Task: estimate the HSE result for Cd3Se2Te (space group Imm2, #44).
Answer: theoretical band gap 1.30 eV

Q: What does rev-vdW-DF2 give for AlF6Ir (space group R-3, #148)?
A: The theoretical band gap is 2.22 eV.

Q: What does SOGGA11-X give for P2SSe2 (space group C2/m, #12)?
A: The theoretical band gap is 2.27 eV.

Task: estimate the HSE12s result for Pt6TaV (space group Cmmm, #65) (+0.8% (001) biaxial strain).
Answer: theoretical band gap 0.00 eV

Task: estimate the DSH result for ClF4NO (space group I4cm, #108) (P = 3 GPa).
Answer: theoretical band gap 6.53 eV

Q: What does r²SCAN give for Al3RhSc3Si2 (space group P-62m, #189)?
A: The theoretical band gap is 0.00 eV.

Task: estimate the HSE result for CrP (space group Cmcm).
Answer: theoretical band gap 0.00 eV

Q: What does GGA-PBEsol give for AsGeMo (space group P3_212, #153)?
A: The theoretical band gap is 0.00 eV.

Q: What does DSH give for barium carbonate (space group Imm2, #44)?
A: The theoretical band gap is 8.35 eV.

Task: estimate the r²SCAN result for BaCdPtSn2 (space group Imm2, #44).
Answer: theoretical band gap 0.00 eV

Task: estimate the DSH result for Cl4CuIn (space group I-4, #82).
Answer: theoretical band gap 5.16 eV

Q: What does TASK give for PbPtS2Se (space group C2/m, #12) (in the unit cell of PtGeS2Se) (remark: doubtful: so small a gap may close between the k-points)?
A: The theoretical band gap is 0.08 eV.

Task: estimate the DSH result for Al2GaP3 (space group C222, #21).
Answer: theoretical band gap 2.39 eV

Q: What does HSE give for AgCaZn2 (space group R-3m, #166)?
A: The theoretical band gap is 0.00 eV.

Task: estimate the GGA-PBEsol result for Ba2CuSi (space group R3m, #160).
Answer: theoretical band gap 0.00 eV

Q: What does r²SCAN give for MoWC2 (space group P-1)?
A: The theoretical band gap is 0.00 eV.
In experiments on MoWC2 (hexagonal, P-6m2), the band gap is 0 eV (a metal, no gap).

Task: estimate the rev-vdW-DF2 result for tantalum monoboride (space group Cmcm, #63).
Answer: theoretical band gap 0.00 eV
When it is measured, the band gap is 0 eV (a metal, no gap).

Task: estimate the HSE result for Ge2PbSi8Sn (space group P1, #1).
Answer: theoretical band gap 0.71 eV

Q: What does GW (G0W0@r2SCAN) give for Na4PdPtSe4 (space group Cm, #8)?
A: The theoretical band gap is 1.75 eV.

Task: estimate the evGW0@r2SCAN result for As4In2MgSn (space group I-42m, #121) (+0.5% (001) biaxial strain).
Answer: theoretical band gap 0.87 eV

Q: What does HSE give for BaSr2Te3 (space group P-3m1)?
A: The theoretical band gap is 2.39 eV.

Q: What does mBEEF give for N4NbTiZr2 (space group Pmm2, #25)?
A: The theoretical band gap is 0.00 eV.

Task: estimate the GGA-PBEsol result for C4Si3Ti (space group P-4m2, #115) (P = 16 GPa).
Answer: theoretical band gap 0.89 eV

Q: What does SOGGA give for ordered W0.25Mo0.75Te2 (space group Imm2, #44) ((010) plane strained biaxially by +3%, remaining dimensions unchanged)?
A: The theoretical band gap is 0.47 eV.

Q: What does DSH give for caesium nitrate (space group Pmmn, #59)?
A: The theoretical band gap is 8.75 eV.

Task: estimate the PBEsol+SOC result for W3V (space group Cmmm).
Answer: theoretical band gap 0.00 eV

Q: What does r²SCAN give for MgZn2S2Te (space group Imm2) (-1.6% uniaxial strain along [100])?
A: The theoretical band gap is 1.51 eV.

Task: estimate the PBEsol+D3(BJ)+SOC result for AgLiSe (space group Cmme, #67).
Answer: theoretical band gap 1.57 eV

Q: What does mBEEF give for ordered MgS0.5Se0.5 (space group P-4m2, #115)?
A: The theoretical band gap is 3.95 eV.

Task: estimate the HISS result for BaThF6 (space group Fm-3m).
Answer: theoretical band gap 9.25 eV

Q: What does DSH give for cubic zinc telluride (+2.25% (111) biaxial strain)?
A: The theoretical band gap is 2.14 eV.
In the lab, unstrained ZnTe (cubic, F-43m) shows a band gap of 2.28 eV (300 K, direct).

Q: What does HSE give for rock-salt SrO (space group Fm-3m)?
A: The theoretical band gap is 4.77 eV.
Measurements on SrO (Fm-3m) find a band gap of 5.7 eV.